LiBO2 (space group Pna21) by DD-RSH-CAM → calculated band gap 12.5 eV [lab value: LiBO2 (P21/c): optical gap 7.56 eV (vacuum-UV transmission cutoff)]
CsTlSn2Te6 (space group P1) by HSE06 → calculated band gap 0.9 eV
antimony selenoiodide (space group P3m1) by r2SCAN+rVV10 → calculated band gap 1.4 eV [lab value: SbSeI (Pnma): optical gap 1.66 eV (single crystal, 300 K, optical transmission)]
Rb2LaClF4 (space group P4/mmm) by DD-r2SCANH with spin-orbit coupling → calculated band gap 9.1 eV
ramsdellite MnO2 (space group Pnma) by HSE06 → calculated band gap 3.1 eV [lab value: MnO2 (β): band gap 0.26 eV (thermal gap from intrinsic conduction, intrinsic conductivity vs temperature)]
MgGa2O4 (space group R3m) by HSE06 → calculated band gap 4.4 eV
Sr2CoTaO6 (space group Fm-3m) by r2SCAN+U → calculated band gap 2.6 eV
PbHg2F6 (space group I4/mmm) by HSE06 → calculated band gap 2.6 eV
Bi2Ge7Te10 (space group R3m) by HSE06 → calculated band gap 0.1 eV
TaFe3B2 (space group P6/mmm), no spin by PBE → calculated band gap 0.0 eV
Sr2ZnAs2 (space group Cmc21) by HSE06 → calculated band gap 1.1 eV
Ac2MgSiO6 (space group Fm-3m) by HSE06 → calculated band gap 5.6 eV
beryllium iodide (space group I-42d) by r2SCAN+rVV10 → calculated band gap 4.1 eV
CsBeF3 (space group Cmc21) by r2SCAN0 → calculated band gap 10.1 eV
BeGeF4 (space group P21/m) by HSE06 → calculated band gap 6.6 eV
K2LiGaAs2 (space group Ibam) by rev-vdW-DF2 → calculated band gap 1.1 eV
RbKNb2O6 (space group P4mm) by r2SCAN → calculated band gap 1.9 eV
(C2H3N)(CNI) (space group R3m) by r2SCAN+D4 → calculated band gap 5.2 eV
Cs2RbYBr6 (space group P21/c) by HSE06 → calculated band gap 5.8 eV
Fe5V3O12 (space group P21) by r2SCAN+U → calculated band gap 1.0 eV
Rb3YF6 (space group I4/m) by HSE06 → calculated band gap 8.1 eV
Ag2NiCoF6 (space group P21/c) by PBE → calculated band gap 0.4 eV
BiGaO3 (space group R3c) by HSE06+D3 → calculated band gap 4.3 eV
CsReF4 (space group I4/mcm) by HSE06 → calculated band gap 3.3 eV
CsAgCl2 (space group I4/mcm) by r2SCAN+rVV10 → calculated band gap 2.5 eV [lab value: CsAgCl2 (Cmcm): optical gap 4.38 eV (powder, indirect, microcrystals grown with NaCl additive (Na/Ag = 0.5), Tauc plot)]
Ba2Be2HfO6 (space group Immm) by DD-r2SCANH with spin-orbit coupling → calculated band gap 7.2 eV
CsLuInF7 (space group Amm2) by HSE06 → calculated band gap 7.0 eV
monocalcium aluminate (space group Cmcm) by r2SCAN → calculated band gap 5.3 eV
Cs2H17 (space group P3), start: HSE06 by GW (G0W0@HSE06) → calculated band gap 5.7 eV
rubidium lead fluoride (space group R3c) by HSE06+D3 → calculated band gap 5.1 eV
ZrIBr (space group Pnma) by HSE06 → calculated band gap 0.9 eV
Eu2TiO5 (space group P21/m) by r2SCAN → calculated band gap 0.2 eV